Computed values

- FeAs2O6 [P-31m]: hybrid DFT (HSE06) calculated smallest direct band-gap energy Eg,dir 2.40 eV
- CrP2O7 [P21]: hybrid DFT (HSE06) calculated smallest direct band-gap energy Eg,dir 2.11 eV
- KNdZnTe3 [Cmcm]: hybrid DFT (HSE06) (remark: 4f levels left out) calculated smallest direct band-gap energy Eg,dir 2.09 eV
- Sr2Ga2S5 [Pbca]: hybrid DFT (HSE06) calculated smallest direct band-gap energy Eg,dir 3.77 eV
- MgBeTe2 [I-42d]: hybrid DFT (HSE06) calculated smallest direct band-gap energy Eg,dir 2.90 eV, calculated band gap with SOC 2.61 eV
- Ag2CdSiSe2S2 [Pc]: hybrid DFT (HSE06) calculated smallest direct band-gap energy Eg,dir 2.26 eV
- Y2O2Te [I4/mmm]: hybrid DFT (HSE06) calculated smallest direct band-gap energy Eg,dir 3.04 eV, calculated band gap with SOC 1.62 eV, density 5.87 g/cc, E_hull (compound itself excluded from the hull) -102 meV/atom
- Hg3BeTe4 [I-42m]: hybrid DFT (HSE06) calculated smallest direct band-gap energy Eg,dir 0.87 eV
- Tl6Si2O7 [P-3]: hybrid DFT (HSE06) calculated smallest direct band-gap energy Eg,dir 2.18 eV
- Rb4SnO4 [P-1]: DFT (r2SCAN) calculated smallest direct band-gap energy Eg,dir 2.89 eV
- YGa3N4 [Cm]: hybrid DFT (HSE06) calculated smallest direct band-gap energy Eg,dir 2.83 eV, calculated band gap with SOC 2.52 eV, density 5.67 g/cc, E_hull (compound itself excluded from the hull) 216 meV/atom
- UN2 [Fm-3m]: hybrid DFT (HSE06) calculated smallest direct band-gap energy Eg,dir 1.76 eV
- Ca2HgO3 [R-3m]: hybrid DFT (HSE06) calculated smallest direct band-gap energy Eg,dir 4.02 eV, density 5.69 g/cc, E_hull (compound itself excluded from the hull) 14 meV/atom
- Sn3WO6 [R-3]: hybrid DFT (HSE06) calculated smallest direct band-gap energy Eg,dir 1.65 eV, calculated band gap with SOC 1.15 eV, density 7.06 g/cc, E_hull (compound itself excluded from the hull) 141 meV/atom
- ordered Mg0.75Zn0.25Te [P-43m]: HSEsol calculated smallest direct band-gap energy Eg,dir 2.74 eV, calculated band gap with SOC 2.45 eV, density 4.24 g/cc, E_hull (compound itself excluded from the hull) 13 meV/atom
- layered Li2MnO3 [C2/m]: hybrid DFT (HSE06) calculated smallest direct band-gap energy Eg,dir 4.21 eV [expt.: band gap 2.17 eV (powder, diffuse reflectance)]